Simulation summary

Formula	Space group	Method	Remark	Result	experimental value
FeP₂Sr₂	Ibam, no. 72	DFT-r2SCAN	-	computed minimum direct band gap 0.34 eV	-
manganese(III) fluoride	C222₁, no. 20	r²SCAN+U	-	computed minimum direct band gap 0.74 eV	-
CdCs₂I₂Te	Imm2, no. 44	r²SCAN+rVV10	-	computed minimum direct band gap 2.69 eV	-
TbNbO4	C2/m	DFT-HSE06	4f levels left out	computed minimum direct band gap 5.26 eV	-
LuAsO4	P2/c	DFT-HSE06	-	computed minimum direct band gap 4.53 eV; D_calc 7.89 g/cc; formation energy with respect to competing phases 195 meV atom⁻¹	-
ordered CuGa₀.₅Al₀.₅Te₂	I-4, no. 82	DFT-HSE06	-	computed minimum direct band gap 1.66 eV	CuGa0.5Al0.5Te2 (alloy, I-42d): band gap 1.65 eV (film, optical absorption)
C₂CeNaO₆	Pmc2₁, no. 26	DFT-r2SCAN	-	computed minimum direct band gap 1.00 eV	-
Cs4TlSbCl12	P4/mmm	DFT-HSE06	-	computed minimum direct band gap 1.83 eV	-